Calculated properties

LiYF4 in I41/a by r2SCAN0 → calculated E_g^dir 11.67 eV [experiment: band gap 10.3 eV (scheelite, single crystal)]
GdRh in Pm-3m by r2SCAN+rVV10 → cell parameter a 3.429 angstrom [experiment: a = 3.435 Å (diffraction)]
BiO(IO3) in Pca21, no. 29, geometry: r2SCAN-rVV10 by G0W0 from PBE → calculated band gap 3.70 eV [experiment: optical gap 3.27 eV (indirect, hydrothermal photocatalyst powder, UV-vis diffuse reflectance Tauc)]
ferberite (FeWO4) in P2/c, no. 13 by optB86b-vdW (remark: in its own antiferromagnetic order) → net magnetic moment μ 0.00 μB/atom
MnSiO3 clinopyroxene by BEEF-vdW → bulk modulus 73 GPa [experiment: bulk modulus 102 GPa (clinopyroxene P21/c)]
Mg2Pb in Fm-3m, no. 225 by LAK → volume per atom 27.8 Å3/atom [experiment: volume 26.38 Å³/atom (293 K, diffraction)]
KAg2SbS4 in I-42m, no. 121 by r2SCAN+rVV10 → cohesive energy E_coh 3.27 eV per atom
orthorhombic YFeO3 in Pnma, no. 62 by PBE → cell parameter a 5.653 angstrom, lattice constant b 7.644 angstrom, c-axis length 5.285 angstrom [experiment: a = 5.591, b = 7.604, c = 5.282 Å (powder XRD, on the paper's own axes)]
TlHgCl3 in Pnma, no. 62 by r2SCAN → volume per atom 28.5 Å3/atom
CsLaP4O12 in P21, no. 4 by revTPSS → E_form -2.49 eV per atom
corundum-type Mg4Ta2O9 by rVV10 → cell parameter a 5.211 angstrom, c-axis length 14.195 angstrom [experiment: a = 5.165, c = 14.046 Å (diffraction)]
rutile (TiO2) by PBE+D3 → bulk modulus 220 GPa [experiment: bulk modulus 215.5 GPa (rutile, adiabatic, ultrasonic)]
SrMg3SiN4 in I41/a by rVV10 → E_form -1.08 eV per atom
Sr2CuO2Cl2 in I4/mmm, no. 139, geometry: r2SCAN-rVV10 by HSE06 (remark: on the structure from r²SCAN+rVV10) → ion-clamped dielectric constant 3.78 [experiment: electronic permittivity 3.8 (quoted experimental value)]
K6Yb3P5S20 in C2/c, no. 15 by revPBE → volume per atom 31.7 Å3/atom
antifluorite Mg2Ge in Fm-3m by rev-vdW-DF2 → calculated band gap 0.21 eV [experiment: band gap 0.55 eV (polycrystal, thermal gap, extrapolated to 0 K)]
SrMgSnSe4 in Fdd2 by HSE06 → volume per atom 29.2 Å3/atom [experiment: volume 28.47 Å³/atom (293 K, diffraction)]
tetragonal γ-LiAlO2 by PBE → E_form -2.72 eV per atom [experiment: formation enthalpy -3.08 eV/atom (298 K, Kubaschewski's thermochemical tables)]
chalcopyrite CuGaS2 in I-42d, no. 122 by LDA → cell parameter a 5.224 angstrom, c-axis length 10.385 angstrom [experiment: a = 5.36 Å (298 K)]
NaCl-type CsF, at the r²SCAN equilibrium geometry by r2SCAN with spin-orbit coupling, by independent particles and with the shift to HSE06's gap, where absorption reaches 1 per μm (remark: by direct transitions alone, 0.54 eV above the indirect gap) → calculated E_g (optical) 7.78 eV [experiment: band gap 9.8 eV (rock salt, mostly low-temperature values)]
LaTe3 in Cmcm, no. 63 by SCAN → E_form -1.21 eV per atom
A15 Zr3Au in Pm-3n by PBE → cell parameter a 5.522 angstrom [experiment: a = 5.482 Å (A15)]
PdSe in P42/mbc, no. 135 by PBEsol → cell parameter a 11.570 angstrom, c-axis length 7.000 angstrom [experiment: a = 11.565, c = 6.998 Å (153 K, diffraction)]
Mn3Sn in P63/mmc, no. 194 by PBE → spin moment at the Mn site 2.57 Bohr magnetons [experiment: ordered moment 3 μB (for Mn, by neutron diffraction)]
Rb2In2(Te4O10)(TeO3)2 in P-1, no. 2 by r2SCAN+rVV10 → cohesive energy E_coh 4.04 eV per atom
B1 AgCl by PBE0 → cell parameter a 5.601 angstrom [experiment: a = 5.54 Å (sodium chloride structure, 298 K)]
hcp Hf in P63/mmc by PBE+D3 → volume per atom 21.8 Å3/atom [experiment: volume 22.38 Å³/atom (diffraction)]
BaH2 in Pnma by AM05 → volume per atom 18.0 Å3/atom [experiment: volume 18.54 Å³/atom (diffraction)]
alpha-MnMoO4 by optB88-vdW → E_form -2.05 eV per atom [experiment: formation enthalpy -1191.6 kJ/mol (monoclinic, 298 K)]
hydroxyl topaz (Al2SiO4(OH)2) in Pnma, no. 62 by BLYP → calculated band gap 5.22 eV
Ba2GaSe4 in P21/c by revPBE → calculated E_g^dir 1.23 eV [experiment: band gap 1.63 eV (UV/vis/NIR diffuse reflectance)]
double perovskite Ba2EuSbO6, using r2SCAN+D4 cell and atomic positions by HSE06 (remark: on the structure from r²SCAN+D4, of the electrons alone, at long wavelengths) → refraction index 1.97, birefringence Δn 0.000